Computed values

Task: estimate the HSE06@PBE result for sillimanite (Al2SiO5) (biaxial ε_∥ = +0.8%, (100) plane).
Answer: theoretical smallest direct gap 7.180 eV
Experiment gives unstrained Al2SiO5 (Pnma) a band gap of 9.1 eV (single crystal, XPS valence edge plus core-level electron energy loss onset).